| compound | symmetry | system | functional | remark | result | expt. |
|---|---|---|---|---|---|---|
| NaYIn2Cl6 | R3 | - | r2SCAN | - | E_form -1.87 eV atom⁻¹ | - |
| PtCoZnGa | F-43m | - | HSE03 | not the ground state | net spin moment 0.42 Bohr magnetons per atom | - |
| tetragonal intermetallic CsK2Au3 | P4/mmm, No. 123 | - | PET-OMat-S (machine-learned potential) | - | lowest zone-centre optic mode frequency (negative when imaginary) 26.56 1/cm | - |
| orthorhombic Al3PAs2 | Imm2, No. 44 | at 8 GPa | PET-OMat-S (machine-learned potential) | - | orientation-averaged phonon thermal conductivity at 300 K 38.31 W m⁻¹ K⁻¹; isotropic average of the lattice thermal conductivity tensor at 300 K in the absence of isotopic disorder 38.31 W m⁻¹ K⁻¹ | - |
| trigonal CaLaNi2As2 (calcium lanthanum nickel arsenide) | P-3m1, No. 164 | - | PET-OMat-S (machine-learned potential) | - | volume 20.1 Å³ per atom | - |
| cubic intermetallic BaLaPt4 | F-43m, No. 216 | - | WC | - | density of states within about 0.2 eV of the Fermi energy 0.685 states/eV per atom | - |
| trigonal ordered Sn0.5Ge0.5 | P3m1, No. 156 | at 1.5 GPa | HSE06 | without LO-TO splitting | highest Γ-point phonon frequency 252 1/cm | - |
| triclinic ordered MgSi1.5Ge0.5O5 | P-1, No. 2 | - | r2SCAN | - | crystallographic density Dx 3.800 g/cm³; mean distance to the closest neighbouring atom 1.698 Å; a-axis length 5.182 Å; unit-cell parameter b 5.212 Å; lattice parameter c 6.731 Å; average distance from the Mg site to its 7 nearest neighbors 2.199 Å | - |
| trigonal TiSi2C3 | P3m1, No. 156 | - | PET-OMat-S (machine-learned potential) | - | stiffness matrix element C44 40.86 GPa; ν_VRH 0.299 | - |
| rhombohedral Bi2Te3 | R-3m | - | PET-MAD-S 1.6+D3(BJ) (machine-learned potential) | - | orientation-averaged phonon thermal conductivity at 300 K 1.656 W m⁻¹ K⁻¹; κL perpendicular to c at 300 K 2.078 W m⁻¹ K⁻¹; c-axis lattice thermal conductivity at 300 K 0.810 W m⁻¹ K⁻¹; isotropic average of the lattice thermal conductivity tensor at 300 K in the absence of isotopic disorder 1.667 W m⁻¹ K⁻¹ | thermal conductivity 1.7 W/(m K) (300 K), thermal conductivity 2 W/(m K) (single crystal, 2.3e+19 carriers per cm³, in the basal plane, 300 K, n-type), thermal conductivity 0.7 W/(m K) (along c, 300 K, lattice part) |
| cubic intermetallic Y2PtAg | Fm-3m, No. 225 | - | HSE06 | - | density of states within about 0.2 eV of the Fermi energy 0.596 states/eV per atom; average vF 6.217 10⁵ m/s; G_VRH 33.74 GPa; modulus of elasticity (Hill average) 90.13 GPa; stiffness matrix element C11 138.4 GPa; stiffness matrix element C12 67.88 GPa | - |
| tetragonal KAgC2 (potassium silver carbide) | P4/mmm, No. 123 | -2.25% biaxial strain in the (110) plane | HSE06 | - | computed bandgap energy 3.30 eV | - |